Calculations on a neutral Zn vacancy defect (Vac(Zn)) (next to 3 S and 1 Te) in Zn3S2Te in Imm2, #44 (30-atom cell) with DD-r²SCANH (remark: doubtful: the k-mesh, or the interpolation on it, may be too coarse) yield a calculated widest gap near the Fermi level of 2.273 eV and a calculated gap between filled and empty levels of 0.280 eV. Calculations on a Cl atom occupying an O lattice site (Cl(O)) in CaZrO3 in R-3, #148 (1 in 18) with MGGAC yield a calculated widest gap near the Fermi level of 4.862 eV and a calculated gap between filled and empty levels of 0.000 eV. Calculations on an As atom occupying a P lattice site (As(P)) (site 1 of 2) in ZnP2 in Pna2_1, #33 (1 in 16) with HSE06 yield a calculated widest gap near the Fermi level of 2.076 eV and a calculated gap between filled and empty levels of 2.076 eV. In the lab, undoped ZnP2 (P41212) shows a band gap of 2.18 eV (single crystal, 293 K). With HSE06, we obtain for CsNbP2O8 in C2/m, #12 a calculated widest gap near the Fermi level of 4.260 eV and a calculated gap between filled and empty levels of 4.260 eV. With HSE06, we obtain for Si substituting for Mo in ZnMoO4 in P2/c (1 in 4) a calculated widest gap near the Fermi level of 2.570 eV, a calculated gap between filled and empty levels of 2.570 eV, a net spin moment of the cell of 2 μB and a largest spin moment on one atom of 0.734 μB. As measured, undoped ZnMoO4 (wolframite, P2/c) has a band gap of 3.22 eV. With GFN1-xTB (tight binding), we obtain for braggite PdPt3S4 a calculated widest gap near the Fermi level of 0.313 eV and a calculated gap between filled and empty levels of 0.313 eV. Calculations on Cs2HfF4Cl2 in C2/m with PBEsol yield a calculated widest gap near the Fermi level of 5.779 eV and a calculated gap between filled and empty levels of 5.779 eV. Calculations on the neutral He interstitial (He(i)) in Ba3SiO5 in P-43m, #215 (36-atom cell) with GW (G₀W₀@HSE06) (remark: doubtful: the cells may differ in a second way, such as a distortion that only some of them made, so their differences needn't come from the stated change) yield a calculated widest gap near the Fermi level of 5.082 eV and a calculated gap between filled and empty levels of 5.082 eV. Calculations on a neutral Al-on-Ga antisite (next to 4 As) in Ga2Al3PAs4 in Imm2 (30-atom cell) with OFR2 yield a calculated widest gap near the Fermi level of 1.541 eV and a calculated gap between filled and empty levels of 1.541 eV. Calculations on Ca2H3Br in P-3m1 with DD-r²SCANH yield a calculated widest gap near the Fermi level of 3.542 eV and a calculated gap between filled and empty levels of 3.542 eV. With HSE06, we obtain for Ca substituting for Sr in SrZrO3 in Pnma (1 in 8) a calculated widest gap near the Fermi level of 5.371 eV and a calculated gap between filled and empty levels of 5.371 eV. With LDA, we obtain for Ag2CdGeS4 in Pmn2_1, #31 a calculated widest gap near the Fermi level of 0.621 eV and a calculated gap between filled and empty levels of 0.621 eV. As measured, Ag2CdGeS4 (orthorhombic) has a band gap of 2.32 eV. Calculations on MgCrP2O7 in C2 with r²SCAN yield a calculated widest gap near the Fermi level of 1.611 eV and a calculated gap between filled and empty levels of 1.611 eV. With HSE06, we obtain for a N atom occupying a S lattice site (N(S)) (site 2 of 8) in BeCdZn2S4 in Cm, #8 (12.5% N) a calculated widest gap near the Fermi level of 2.573 eV and a calculated gap between filled and empty levels of 0.000 eV. With LDA, we obtain for Al3NP2 in P3m1, #156 a calculated widest gap near the Fermi level of 0.202 eV and a calculated gap between filled and empty levels of 0.202 eV. Calculations on MgZrRhIn in F-43m, #216 with HSE12s yield a calculated widest gap near the Fermi level of 0.610 eV and a calculated gap between filled and empty levels of 0.610 eV.